Simulation summary

Crystal, Symmetry, System, experimental value, Functional, Result
GeTa2Te4, P21/c, -, -, r²SCAN+rVV10, total magnetic moment per atom 0.00 μ_B/atom
ZrGe2O6, P-31m, -, -, r2SCAN, volume per atom 10.4 Å³/atom
Y2SiO4S, Pbcm, -, -, "an estimate of Ce³⁺'s light (PBEsol ΔSCF and a learned potential's force constants, scaled to measurement)", "estimated Eem (Ce³⁺, 5d→4f) 3.32 eV"
double perovskite lanthanum nickel manganese oxide, P21/c, -, -, r²SCAN+U, B0 167 GPa
BiAsO3, Pna21, -, -, r2SCAN, B0 28 GPa
CaAs2O6, P-31m, -, -, r2SCAN, volumetric mass density 4.58 g/cm^3; E_compound − E_competing phases -79 meV atom⁻¹; cohesive energy of the solid 4.67 eV atom⁻¹
Ba15SrThSn15O48, P1, -, -, B3LYP, volume per atom 14.7 Å³/atom
half-Heusler HfPtSn(100) slab, -, slab: large, -, the study of adsorption in HSE06 (starting from r²SCAN+rVV10's structures), CO adsorption energy (HSE06) -1.52 eV
Ga36AsN35, Pm, -, -, r2SCAN, formation energy -0.61 eV atom⁻¹
KNb3O8, Pmmn, -, -, HSE06, total magnetic moment per atom 0.00 μ_B/atom
Te6S3O20, Pmn21, -, -, r²SCAN+D4, B0 33 GPa
Pt2Br3F5, P21, -, -, rev-vdW-DF2, formation energy -0.95 eV atom⁻¹
dicopper selenide (Cu2Se), P43212, -, Cu2Se (phase not stated): band gap 1.2 eV, HSE06 with spin-orbit coupling, calculated energy gap 1.24 eV
Ag2In2SiS6, Cc, -, -, an optimally tuned hybrid (PBE-based), tuned fraction of short-range exact exchange 27.3 %; Wannier spread Ω of the orbital used for tuning 2.05 Å²
IrPtZn2, Fm-3m, -, -, r2SCAN, total magnetic moment per atom 0.00 μ_B/atom
KVN2, C2/c, -, -, r2SCAN, total magnetic moment per atom 0.00 μ_B/atom
Ti8VB18, P6/mmm, -, -, r2SCAN, formation energy -1.07 eV atom⁻¹
GdSb17As6S36, P1, -, -, r²SCAN+rVV10, rigidity modulus 15 GPa; E 38 GPa
CdPt4S5, I-4m2, -, -, r²SCAN+rVV10, rigidity modulus 25 GPa; E 70 GPa
chi-WCo3(10-11) slab, -, -, -, r2SCAN, workfunction 4.67 eV
Mg3Co2Mn2O8, C2/m, -, -, r²SCAN+U, total magnetic moment per atom 0.13 μ_B/atom
Pd6SiSb(210) slab, Pmc21, -, -, r2SCAN, workfunction 4.66 eV
K5CuSb2, R-3m, (10-11) surface, -, "HSE06, as a correction to r²SCAN+rVV10", ionization energy of the lowest-energy surface (HSE06) 2.23 eV; HSE06 electron affinity 0.73 eV
GdIn6GaSe20, P21, -, -, r²SCAN+rVV10, interlayer sliding barrier 2.91 meV Å⁻²; energy barrier for interlayer sliding at the more resistant gap if two exist 2.91 meV Å⁻²